Calculated properties

Q: What does DFT-PBE give for V substituting for Si in Ge2SiN4 (space group I-42d) (1 in 4)?
A: The total spin moment per cell is 0.999 μ_B and the max. atomic spin moment ms is 0.898 μ_B.

Q: What does rSCAN give for NbRuAl2(100) surface (space group I-4m2, no. 119) (7.9 Å thick film) (remark: doubtful: it includes the strain energy of another functional's geometry)?
A: The surface formation energy is 1.90 J m⁻².

Q: What does DFT-PBE give for a neutral Hf interstitial in ZrTa2HfN2 (space group P4mm) (24-atom cell)?
A: The near-Fermi-level density of states (DOS, window half-width ≈ 0.4 eV) is 0.602 states/eV per atom.

Task: estimate the DFT-PBE result for MnP-type nickel monosilicide(100) surface (7.6 Å thick film).
Answer: surface formation energy 2.25 J m⁻²

Q: What does DFT-PBEsol give for the neutral Fe vacancy (V_Fe) (next to 4 Co and 8 Cu) in Fe2Co3Cu3 (space group P4mm, no. 99) (supercell of 32 atoms)?
A: The average outward movement of the atoms coordinating the defect site is -0.027 angstrom and the maximum atomic displacement in the host lattice is 0.045 angstrom.

Q: What does DFT-PBEsol give for MgCd2C3N6(010) surface (space group C2/m, no. 12) (5.2 Å thick film)?
A: The E_vac − E_CBM is 2.80 eV.

Q: What does DFT (LDA) give for a 2D form of Bi3Sb3Se3Te5S (remark: doubtful: it includes the strain energy of another functional's geometry)?
A: The ΔE_mix vs. isostructural 2D BiSbSeTe2 and 2D BiSbSeS2 is -2.443 meV/atom.

Q: What does DFT-PBE give for the (001) surface of rock-salt YSb (space group Fm-3m) (18.4 Å film)?
A: The electron work function is 4.19 eV.

Task: estimate the DFT (LDA) result for the (11-20) surface of AlInN2 (space group R-3m) (4.6 Å film).
Answer: electron work function 4.78 eV

Task: estimate the DFT (r2SCAN) result for ordered Zr0.5Ti0.5GeSi (space group C2, no. 5).
Answer: a 5.054 angstrom, cell parameter along the b axis 8.665 angstrom, c-axis lattice parameter 5.104 angstrom, calculated density 5.819 g/cm³, mean nearest-neighbour (NN) spacing 2.638 angstrom and ∠(a, c) of the conventional cell 119.6 deg

In experiments on GeO2 (rutile, P42/mnm), the band gap is 4.68 eV (10 K, optical absorption).
Q: What does DFT-PBE give for GeO2 (space group P63/mmc)?
A: The computed band-gap energy is 2.90 eV.

Q: What does DFT-PBE give for the neutral N vacancy (V_N) (next to 3 Ta and 3 W) in TaW2N3 (space group P-6m2, no. 187) (pure-element reservoirs, 24-atom supercell)?
A: The ΔEf is 1.41 eV.